Within r²SCAN, Sc2MoC3 (P-3m1) is found to have an average volume per atom of 11.6 Å³/atom.
Zr2TiO3 (P-6, #174) was studied in r²SCAN, where its average volume per atom equals 12.0 Å³/atom.
delafossite CuRhO2 (R-3m, #166) was studied in r²SCAN+rVV10, where its average volume per atom equals 11.6 Å³/atom. In experiments on it, the volume is 11.71 Å³/atom (diffraction).
Within r²SCAN, CaInO (P4/mmm, #123) is found to have an average volume per atom of 18.8 Å³/atom.
Within r²SCAN+U, BaNiO3 (Pnma, #62) (spin-unpolarized) is found to have an average volume per atom of 13.2 Å³/atom. When BaNiO3 (P63mc) is measured, the volume is 13.20 Å³/atom (diffraction).
Within r²SCAN+rVV10, Rh4Si5Se3 (P1) is found to have an average volume per atom of 16.6 Å³/atom.
Cs2CdSiSe4 (Fddd) was studied in r²SCAN+rVV10, where its average volume per atom equals 34.5 Å³/atom.
BeInAlS4 (I-4, #82) was studied in r²SCAN, where its average volume per atom equals 21.0 Å³/atom.
CsIr5S8 (C2/m, #12) was studied in r²SCAN, where its average volume per atom equals 19.4 Å³/atom.
LuRuSi3 (Cmmm) was studied in r²SCAN, where its average volume per atom equals 16.6 Å³/atom.
Within PBEsol, Y4PtAu3Sn4 (P-43m, #215) is found to have an average volume per atom of 24.2 Å³/atom.
AuCu3-type YSn3 (Pm-3m, #221) was studied in r²SCAN, where its average volume per atom equals 25.9 Å³/atom.
Within r²SCAN, Cs2Rh2AlAs2Te2 (P-4m2, #115) is found to have an average volume per atom of 29.3 Å³/atom.
YTiRuO6 (P1, #1) was studied in r²SCAN, where its average volume per atom equals 12.6 Å³/atom.
Hf3ZnN (Cmcm, #63) was studied in r²SCAN, where its average volume per atom equals 16.3 Å³/atom.
YVO4 (I41/amd, #141) was studied in r²SCAN+U, where its average volume per atom equals 13.3 Å³/atom. Experimentally, YVO4 (I41/amd) has a volume of 13.28 Å³/atom (diffraction).
α-Ti (P63/mmc) was studied in r²SCAN, where its average volume per atom equals 17.3 Å³/atom. When it is measured, the volume is 17.66 Å³/atom (diffraction).
Li3ScTi4Co2Ni3Ge5 (C2) was studied in r²SCAN, where its average volume per atom equals 13.3 Å³/atom.
Y2Zr4O11 (Cm, #8) was studied in r²SCAN, where its average volume per atom equals 12.2 Å³/atom.
K4Pt3S5 (P63/mcm, #193) was studied in r²SCAN, where its average volume per atom equals 24.9 Å³/atom.
Lu2SnO (P4/nmm, #129) was studied in r²SCAN+rVV10, where its average volume per atom equals 20.3 Å³/atom.
Within r²SCAN, LiCu2Mn6Te9 (Imm2, #44) is found to have an average volume per atom of 29.6 Å³/atom.
orthorhombic MgSiN2 was studied in r²SCAN, where its average volume per atom equals 10.6 Å³/atom.
Within HSE06, CsMg3GeBi (P4/nmm, #129) is found to have an average volume per atom of 29.8 Å³/atom.
Within r²SCAN, NaPd2Te3 (R3m, #160) is found to have an average volume per atom of 24.7 Å³/atom.
Ge3As2Te3 (R3m, #160) was studied in rev-vdW-DF2, where its average volume per atom equals 26.0 Å³/atom.
Within r²SCAN, Tl2AgBrCl2 (I4/mmm) is found to have an average volume per atom of 30.1 Å³/atom.
TaNbC (P3m1, #156) was studied in r²SCAN, where its average volume per atom equals 14.0 Å³/atom.
Within r²SCAN, ordered ZnSiSb0.5As1.5 (C2, #5) is found to have an average volume per atom of 22.9 Å³/atom.
Within MS2, Sn2OIF (Cccm, #66) is found to have an average volume per atom of 22.2 Å³/atom.
Within r²SCAN+rVV10, ordered Ta0.5Nb0.5Po2Te (Amm2, #38) is found to have an average volume per atom of 28.7 Å³/atom.
15R-ZnS was studied in r²SCAN+rVV10, where its average volume per atom equals 19.4 Å³/atom. In experiments on ZnS (R3m), the volume is 19.85 Å³/atom (15-layer polytype, diffraction).